Computed values

With DFT-PBEsol, we obtain for ordered Sc0.6In0.2Al0.2N (Imm2, orthorhombic) a cell volume per atom of 11 Å³ per atom.
With DFT-PBE, we obtain for Ni3Sn (P6_3/mmc, hexagonal) a cell volume per atom of 13 Å³ per atom. In experiments on Ni3Sn (P63/mmc), the volume is 12.89 Å³/atom (diffraction).